{"compound": "TiMnNiAl", "space_group": "F-43m", "method": "HSE06", "remark": "doubtful", "computed band gap [eV]": 0.50}
{"compound": "MgZn5Se4Te2", "space_group": "P3m1, trigonal", "method": "HSE06", "computed band gap [eV]": 1.58}
{"compound": "RbLiHgTe2", "space_group": "I-4m2, tetragonal", "method": "HSE06", "computed band gap [eV]": 1.36}
{"compound": "BeCdGeS4", "space_group": "I-4", "method": "PBEsol", "computed band gap [eV]": 2.14}
{"compound": "Hg3As2I2", "space_group": "C2/m, monoclinic", "system": "at 1 GPa", "method": "HSE06+D3(BJ)", "computed band gap [eV]": 0.00}
{"compound": "N2O (nitrous oxide)", "space_group": "Pnma, orthorhombic", "method": "PBEsol+D3(BJ)", "computed band gap [eV]": 5.84}
{"compound": "wurtzite gallium phosphide", "system": "at 1.5 GPa", "method": "HSE06", "computed band gap [eV]": 2.22, "observed": "GaP (P63mc): band gap = 2.19 eV (nanostructure, film, 10 K, photoluminescence excitation)"}
{"compound": "AlN (aluminum nitride)", "system": "-2% [0001] uniaxial strain", "method": "PBEsol", "computed band gap [eV]": 4.06, "observed": "unstrained AlN (P63mc): band gap = 6.23 eV (300 K)"}